First-principles data

ordered Al₀.₅Ga₁.₅O₃ [Cm, #8] by r2SCAN → calculated smallest direct gap 3.253 eV; vs lab value: Al0.5Ga1.5O3 (alloy, monoclinic beta, C2/m): band gap 5.15 eV (film, XPS energy loss onset)
GeSi5N8 [Pm] by PBE+D3(BJ) → calculated smallest direct gap 4.250 eV
ordered AlP₀.₅As₀.₂₅Sb₀.₂₅ [P-42m, #111], -2.4% uniaxial strain along [110] by GW (G0W0 from PBE) → calculated smallest direct gap 0.926 eV
ordered Hf₀.₅Zr₀.₅SnS₄ [Pm, #6], +2% biaxial strain in the (001) plane by PBE+D3(BJ) → calculated smallest direct gap 1.132 eV
fluorite calcium difluoride by PBE+D3(BJ) → calculated smallest direct gap 7.362 eV; vs lab value: smallest direct gap 11.7 eV (fluorite, single crystal, Γ15-Γ1 interband transition, above exciton peak, reflection spectra)
rock-salt strontia [Fm-3m, #225] by GW (G0W0 from PBE) → calculated smallest direct gap 5.136 eV; vs lab value: smallest direct gap 5.79 eV (NaCl type, single crystal, 2 K, direct gap at X point)
cubic perovskite caesium cadmium chloride, +3% biaxial strain in the (001) plane by GW (G0W0 from PBE) → calculated smallest direct gap 4.331 eV; vs lab value: unstrained CsCdCl3 (P63/mmc): optical gap 4.75 eV (optical absorption)
zinc-blende ZnS [F-43m, #216], -3.6% biaxial strain in the (001) plane by PBE → calculated smallest direct gap 2.035 eV; vs lab value: unstrained ZnS (F-43m): band gap 3.7 eV (295 K, optical transmission)
TiWO5 [I4mm], at 4 GPa by r2SCAN → calculated smallest direct gap 1.153 eV
stannite-type CuZn₂GaS₄, +2% uniaxial strain along [001] by PBE+D3(BJ) → calculated smallest direct gap 1.351 eV
CdZn3Se4 [P-43m] by PBE+D3 → calculated smallest direct gap 1.044 eV; vs lab value: CdZn3Se4 (alloy, F-43m): band gap 2.46 eV (film, 15 K, photoluminescence)
ordered Zr₀.₅Hf₀.₅O₂ [P2₁/c, #14] by HSE06 → calculated smallest direct gap 5.414 eV